Simulation summary

Crystal & Symmetry & Case & observed & Theory & Theoretical bandgap energy [eV] \\
\hline
ilmenite MgSnO$_{3}$ & - & - & MgSnO3 (phase not stated): optical gap 3.38 eV (film, direct allowed, spray-deposited from 1:1 Mg:Sn solution, annealed at 500 C, Tauc plot) & GGA-PBE & 3.0 \\
TiSb$_{2}$ & - & (101) surface slab, t ≈ 11 Å, outermost Sb atoms replaced with Pb & - & GGA-PBEsol & 0.0 \\
ordered InSe$_{0.5}$S$_{0.5}$ & P$\bar{3}$m1 & isolated sheet, 2-layer-thick film & - & PBE+D3(BJ) & 1.2 \\
ordered AlSe$_{0.5}$S$_{0.5}$ & - & isolated sheet & - & PBE+D3(BJ) & 2.0 \\
ordered Hf$_{0.5}$Zr$_{0.5}$O$_{2}$(010) surface & Pc & 5.0 Å thin film & - & HSE06@PBE & 5.2 \\
Ag2Se & Cmcm & (100) surface, 6.8 Å film & bulk Ag2Se (P212121): band gap 0.2 eV (polycrystal) & HSE06@PBE & 1.8 \\
TiSi$_{2}$ & - & (001) surface slab, t ≈ 11 Å, outermost Ti atoms replaced with V & - & r²SCAN & 0.0 \\
Ta$_{3}$Nb$_{3}$HgSn & R3 & - & - & RPBE & 0.0 \\
TaSi & Cmmm & - & - & PW91 & 0.0 \\
NaSnP & P6$_{3}$mc & - & optical gap 0.95 eV (from a Tauc plot for an indirect gap, at an unstated temperature, by diffuse reflectance) & HSE06@PBE & 1.1 \\
Ta2NbN3 & P-62c & (10-10) surface, 4.5 Å film & - & GGA-PBE & 0.0 \\
phenacite-type Ge$_{3}$N$_{4}$(0001) surface & - & 7.7 Å thin film & - & PBE+D3 & 0.6 \\
AlIn$_{2}$GaN$_{4}$ & P$\bar{4}$2m & - & - & HSE06@PBE & 1.8 \\
scheelite-type RbTcO$_{4}$ & - & - & - & GGA-PBEsol & 3.6 \\
ordered GaP$_{0.4}$As$_{0.6}$(100) surface & Imm2 & 5.9 Å thin film & bulk GaP0.4As0.6 (alloy, F-43m): band gap 1.91 eV (300 K) & LDA & 0.3 \\
Mg$_{2}$AsCl & R3m & - & - & HSE & 0.7 \\
Na$_{2}$Se$_{2}$S & Cmc2$_{1}$ & - & - & GW (G₀W₀@PBE) & 1.7 \\
K2TiF6 & P-3m1 & - & - & GGA-PBEsol & 5.0 \\
NaCl-type NaH(110) surface & - & 6.8 Å thin film & - & HSE & 3.8 \\
TiGe2O6 & C2 & (001) surface, 5.9 Å film & - & LDA+U & 2.7 \\
tetragonal FeTe & P4/nmm & sheet, 3 layers & - & optB88-vdW & 0.0 \\
SrPtIn$_{2}$(001) surface & Cmcm & 12.0 Å thin film & - & GGA-PBE & 0.0 \\
AgInSn & Cm & - & - & GGA-PBEsol & 0.0 \\
SnGeSSe & Pmc2$_{1}$ & isolated sheet, 3-layer-thick film & - & HSE06@PBE & 1.2 \\